Calculated properties

PBEsol+DMFT predicts that Mn$_7$PdN$_2$ [P4/mmm] (remark: not the ground state) has a highest long-lived on-site d-electron moment in the paramagnetic (PM) phase of 3.381 μ_B and a largest instantaneous d-electron local moment of 3.576 μ_B.
PBEsol predicts that GdTaO4 [P2/c] has a volume of 12 Å³ per atom. When GdTaO4 (P2/c) is measured, the volume is 12.61 Å³/atom (diffraction).
rev-vdW-DF2 predicts that Fe1 Mo1 O6 Pb2 [P4/mmm] has a calculated energy gap of 0.0 eV.
PET-OMat-S (machine-learned potential) predicts that Rh [Im$\bar{3}$m] has an energy relative to the face-centred cubic (fcc) structure of 354.5 meV/atom.
r2SCAN gives γ-Ba$_4$Ta$_2$O$_9$ [P6$_3$/m] (-2.4% uniaxial strain parallel to [1$\bar{1}$00]) a calculated energy gap of 4.5 eV.
r2SCAN gives Ag$_7$Ga$_2$ [P$\bar{3}$m1] (+2% uniaxial strain parallel to [0001]) a DOS near E$_F$ (about ±0.2 eV) of 0.258 states/eV per atom and a uniaxial normal stress (compression negative) of 1.780 GPa.
TM gives Ru$_4$GaGe$_3$ [R3] a DOS near E$_F$ (about ±0.2 eV) of 0.494 states/eV per atom.
HSEsol predicts that Cs3RbK2Bi2 [P3m1] has a calculated energy gap of 0.4 eV.